{"compound": "CsCl-type CoSi", "method": "LDA", "net spin moment [μB per atom]": 0.1}
{"compound": "Ti2Mn3O8", "space_group": "Cmce", "method": "PBE+U", "net spin moment [μB per atom]": 0.2}
{"compound": "Fe2TeO6", "space_group": "P42/mnm", "system": "spins ferromagnetic", "method": "r2SCAN+rVV10", "net spin moment [μB per atom]": 0.7}
{"compound": "trigonal CrVO2F4", "space_group": "No. 144", "method": "r2SCAN", "net spin moment [μB per atom]": 0.4}
{"compound": "tetragonal MgMnS2", "space_group": "No. 115", "method": "TPSS", "net spin moment [μB per atom]": 0.0}
{"compound": "monoclinic Li4VCr3O8", "space_group": "No. 5", "method": "r2SCAN", "net spin moment [μB per atom]": 0.1}
{"compound": "monoclinic LiCoF4", "space_group": "No. 14", "system": "under uniaxial strain of +2% in the [010] direction, other dimensions fixed", "method": "PBE", "net spin moment [μB per atom]": 0.0}
{"compound": "RuCo3Cu2", "space_group": "Pmmm", "method": "LDA", "net spin moment [μB per atom]": 0.8}
{"compound": "tetragonal Fe13Ni3", "space_group": "No. 123", "method": "PBE", "net spin moment [μB per atom]": 2.2}
{"compound": "rhombohedral FePd", "space_group": "No. 166", "system": "(10-10) plane strained biaxially by -3%, remaining dimensions unchanged", "method": "LDA", "net spin moment [μB per atom]": 1.5, "measured": "unstrained Fe0.5Pd0.5 (alloy, Fm-3m): saturation moment per atom = 1.586 μB"}
{"compound": "orthorhombic Lu2CoO4", "space_group": "No. 62", "method": "r2SCAN", "net spin moment [μB per atom]": 0.0}
{"compound": "Fe3NiCr8O16", "space_group": "P1", "method": "r2SCAN", "net spin moment [μB per atom]": 0.4}
{"compound": "orthorhombic FeCoB", "space_group": "No. 57", "method": "revPBE", "net spin moment [μB per atom]": 1.1}
{"compound": "cubic LaFeS3", "space_group": "No. 221", "method": "LDA", "net spin moment [μB per atom]": 0.5}
{"compound": "orthorhombic KLiMn3O7", "space_group": "No. 69", "method": "PBE+U", "net spin moment [μB per atom]": 0.8}
{"compound": "tetragonal Ba2ZrVO6", "space_group": "No. 139", "method": "r2SCAN", "net spin moment [μB per atom]": 0.1}
{"compound": "cubic Ni3O4", "space_group": "No. 227", "method": "PBEsol", "remark": "doubtful", "net spin moment [μB per atom]": 0.0}
{"compound": "hexagonal W2TaReS8", "space_group": "No. 187", "method": "LDA", "net spin moment [μB per atom]": 0.0}
{"compound": "NiAs-type MnSe", "system": "biaxial ε∥ = -1%, (0001) plane", "method": "PBEsol", "net spin moment [μB per atom]": 0.0}
{"compound": "rhombohedral Bi2FeAlO6", "space_group": "No. 146", "system": "biaxial ε∥ = +3%, (0001) plane", "method": "vdW-DF-cx", "remark": "not the ground state", "net spin moment [μB per atom]": 0.5}
{"compound": "B2 TiCu", "space_group": "No. 221", "method": "PBE", "net spin moment [μB per atom]": 0.4}
{"compound": "tetragonal TiNbO4", "space_group": "No. 119", "method": "PBEsol", "net spin moment [μB per atom]": 0.1}
{"compound": "monoclinic MnSb2S4", "system": "biaxial ε∥ = -1.5%, (001) plane", "method": "LDA", "net spin moment [μB per atom]": 0.7}
{"compound": "orthorhombic Mn2PtNi5", "space_group": "No. 65", "system": "-1% strain applied along the [100] axis", "method": "PBEsol", "net spin moment [μB per atom]": 1.2}
{"compound": "cubic Fe4N", "space_group": "No. 221", "method": "PW91", "net spin moment [μB per atom]": 1.6, "measured": "net moment = 1.77 μB/atom (from magnetisation measurements)"}
{"compound": "orthorhombic MnGeS2", "space_group": "No. 47", "method": "PBEsol", "net spin moment [μB per atom]": 0.0}
{"compound": "monoclinic MnSe2O6", "space_group": "No. 14", "system": "+1.5% strain applied along the [001] axis", "method": "r2SCANh", "net spin moment [μB per atom]": 0.3}
{"compound": "tetragonal NdPd2Si2", "space_group": "No. 139", "system": "biaxial ε∥ = +2.4%, (001) plane", "method": "r2SCAN", "net spin moment [μB per atom]": 0.7}
{"compound": "MnBiSbSe4", "system": "isolated sheet", "method": "PBEsol", "net spin moment [μB per atom]": 0.7}
{"compound": "orthorhombic VNbO4", "space_group": "No. 65", "system": "antiferromagnetic order between adjacent (110) planes", "method": "r2SCAN", "net spin moment [μB per atom]": 0.0}
{"compound": "Eu6AgIn", "space_group": "P-6m2", "method": "r2SCAN", "net spin moment [μB per atom]": 5.7}
{"compound": "trigonal ZrV2SSe5", "space_group": "No. 156", "system": "biaxial ε∥ = -2.4%, (0001) plane", "method": "LDA", "net spin moment [μB per atom]": 0.1}